Simulation summary

With r2SCAN+rVV10, we obtain for BiSbSeTe2 (C2/m) (remark: doubtful: it includes the strain energy of another functional's geometry) a ΔHf of -0.26 eV atom⁻¹. Calculations on TaHfTe4 (P2/m) with r2SCAN+rVV10 yield a density of states within about 0.4 eV of the Fermi energy of 0.449 states/eV per atom. Calculations on Si_Ge[0] in NiCoGeSi (Pmn2_1) (32-atom cell, from the pure elements) with MACE-MPA-0 (machine-learned potential) yield a defect formation energy of -0.49 eV. With HSE06@PBE, we obtain for MoSeTe (P3m1) a calculated energy gap of 0.63 eV. Calculations on WNbGe2Si2(100) surface (C2/m) (16.3 Å film) with rVV10 yield a WF of 4.36 eV. Calculations on sphalerite zinc selenide with PET-MAD-S 1.6 (machine-learned potential) yield a volume of 22.7 Å^3/atom. When it is measured, the volume is 22.76 Å³/atom (diffraction). With PET-MAD-S 1.6 (machine-learned potential), we obtain for Al2In3P5 (R3m) a C44 of 31.86 GPa, a Hill-averaged Poisson ratio of 0.280, an empirical-model Hv of 5.489 GPa, a polycrystalline longitudinal sound velocity of 5.528 km s⁻¹, a transverse sound velocity vt of the polycrystalline aggregate of 3.054 km s⁻¹ and a Debye temperature derived from elastic moduli of 353.3 K. Calculations on Al_Si in TaTiSi2 (Immm) (under +1% of biaxial strain in the (010) plane (on the ordered crystal's own axes), 1 in 16) with PBE yield a unit cell dimension a of 3.607 Å, a cell length b of 4.504 Å, a unit-cell parameter c of 7.595 Å, a doped-site bond distance d_avg, averaged over the 12 nearest neighbours of 2.797 Å and an atomic volume change ΔΩ/Ω0 of 0.020 %. Calculations on the (10-10) facet of TiSi (titanium monosilicide) (P6_3/mmc) (5.9 Å film) with PBEsol yield an E_surf of 1.49 J/m2. With RPBE, we obtain for ZnCd2Te3(010) surface (Imm2) (20.2 Å film) a CBM depth below vacuum of 3.97 eV. Calculations on CdMnCl4 (P2/m) with PBE+U (remark: doubtful) yield a mh* (harmonic average over directions) of 1.597 m_0. With PBE, we obtain for a neutral H interstitial in MoSi2-type FeAl2 (I4/mmm) (27-atom cell) a calculated energy gap between occupied and unoccupied states of 0.000 eV. With PBE, we obtain for BiPb(110) surface (P4/mmm) (12.5 Å film) (remark: doubtful) a density of states within about 0.2 eV of the Fermi energy of 0.598 states/eV per atom. Calculations on Zn_Mg[0] (site 2 of 2) in ZnMg4O5 (R-3m) (40-atom cell, from the pure elements) with r2SCAN yield a defect formation energy of 2.94 eV. Calculations on the (110) surface of Al (Fm-3m) (9.9 Å film) with PBE yield a WF of 3.97 eV. In the lab, the (110) surface of Al (Fm-3m) shows a work function of 4.3 eV (fcc, (110) face, ultraviolet photoemission). With PBEsol, we obtain for Ga_Si in Co2ThSi2 (I4/mmm) (1 in 10) a density of states within about 0.4 eV of the Fermi energy of 0.779 states/eV per atom, a total spin moment per cell of 4.124 μB and a maximum atom-resolved spin moment of 0.435 μB. With MACE-MPA-0 (machine-learned potential), we obtain for CuPt-ordered GaInSb2(11-20) surface (11.4 Å film) an E_surf of 0.41 J/m2. Calculations on a freestanding sheet of GaGeTe (gallium germanium telluride) with PBEsol yield a calculated max. energy gap near EF of 0.979 eV and a calculated energy gap between occupied and unoccupied states of 0.979 eV. Calculations on O_N (site 2 of 2) in TiHf2N3 (C2/m) (1 in 15) with LDA yield a density of states within about 0.4 eV of the Fermi energy of 0.383 states/eV per atom. Calculations on In_Al[0] (site 4 of 6) in Al6InP7 (Cm) (42-atom cell) with PBEsol0 yield a calculated energy gap between occupied and unoccupied states of 2.372 eV. With PBE+D3(BJ), we obtain for Ga8SbAs7 (Fmm2) (close pair) (remark: doubtful: it includes the strain energy of another functional's geometry) a pair association energy (negative favors association) of -0.032 eV. With non-SCC DFTB (tight binding), we obtain for the (110) facet of orthorhombic tridymite (silica) (C222_1) (4.4 Å film) an E_surf of 0.71 J/m2. In the lab, SiO2 (amorphous) shows a mean surface energy of 0.259 J/m² (296 K, surface enthalpy, dried precipitated silica gel, heat of solution calorimetry). Calculations on a freestanding sheet of VTiTe4 (P2/m) (2 layers) with HSE06 yield a calculated energy gap of 0.00 eV. With HSE06@PBE, we obtain for a freestanding sheet of CdGeBr6 (R3) (3 layers) (remark: doubtful) a VBM depth below vacuum of 7.68 eV. With PBEsol, we obtain for CoNaOTe(11-20) surface (R3m) (4.9 Å film) (remark: doubtful: the cells may differ in a second way, such as a distortion that only some of them made, so their differences needn't come from the stated change) a CBM depth below vacuum of 3.74 eV. Calculations on In_Sn in a sheet of SnO2 (tin dioxide) (14.3% In) with PBE yield a calculated max. energy gap near EF of 2.595 eV and a calculated energy gap between occupied and unoccupied states of 0.000 eV. Calculations on a freestanding sheet of MoWSe4 (C2/m) (1 layer) with LDA yield a CBM depth below vacuum of 4.08 eV. With SevenNet-0 (machine-learned potential), we obtain for ZrHfSi2O8 (P2) a ΔHf of -2.90 eV atom⁻¹. With LDA, we obtain for RuMoSi(110) surface (F-43m) (6.1 Å film) (remark: doubtful: it includes the strain energy of another functional's geometry) an E_surf of 2.90 J/m2. With r2SCAN, we obtain for the (110) facet of PbSnO3 (lead metastannate) (Cmcm) (9.3 Å film) a VBM depth below vacuum of 5.56 eV. Calculations on the (001) facet of insoluble anhydrite (calcium sulfate) (14.0 Å film) with r2SCAN yield a mean nearest-neighbour (NN) spacing of 1.617 Å, a film thickness (nucleus to nucleus) of 12.89 Å and a minimum interatomic distance of 1.457 Å. With PBE, we obtain for InAlP2 (P-4m2) a formation energy referenced to the F-43m phases of InP and AlP of 15.57 meV atom⁻¹.